Simulation summary

compound & symmetry & method & calculated lowest direct bandgap [eV] & observed \\
\hline
rhombohedral CuO3Ta & R-3 & r2SCAN & 1.637 & CuO3Ta (R-3c): band gap = 2.23 eV (powder, diffuse reflectance) \\
rhombohedral Al4CdP4Te & R3m & r2SCAN+D4 & 1.375 & - \\